Computed values

| Crystal | Symmetry | System | Theory | Remark | Atomic volume [Å^3/atom] | lab value |
|---|---|---|---|---|---|---|
| InGa2Al2P5 | R3m | +3% biaxial strain in the (11-20) plane | PBE | - | 23.1 | - |
| Ba2Zn3As2O2 | #139 | (100) in-plane biaxial strain of -3% | PBEsol | - | 18.0 | - |
| ordered Si0.5Sn0.5 | #194 | - | PBE | - | 22.8 | - |
| PbFCl-type LaOI | - | - | PBEsol | doubtful: it relaxed to a cell whose proportions differ from the given one's by over 8% | 26.3 | volume = 26.12 Å³/atom (diffraction) |
| Hg2NiF6 | P42/mnm | - | PBE+U | - | 15.3 | - |
| Al2SiO5 | #63 | - | PBEsol | - | 9.3 | Al2SiO5 (P-1): volume = 9.14 Å³/atom (diffraction) |
| W2MoS6 | #156 | - | PET-MAD-S 1.6+D3(BJ) (machine-learned potential) | - | 17.8 | - |
| wurtzite InN | P63mc | +2.4% uniaxial strain along [0001] | WC | - | 16.1 | unstrained InN (P63mc): volume = 15.39 Å³/atom (diffraction) |
| ZnSnO3 | #13 | (001) in-plane biaxial strain of -1% | r2SCAN | - | 11.0 | - |
| Sr2HfTiO6 | I4/m | - | SevenNet-0 (machine-learned potential) | - | 13.1 | - |
| ordered InSb0.5As0.5 | #160 | - | PET-OMat-S (machine-learned potential) | - | 33.1 | - |
| filled skutterudite SrOs4Sb12 | - | - | r²SCAN+D3(BJ) | - | 23.9 | - |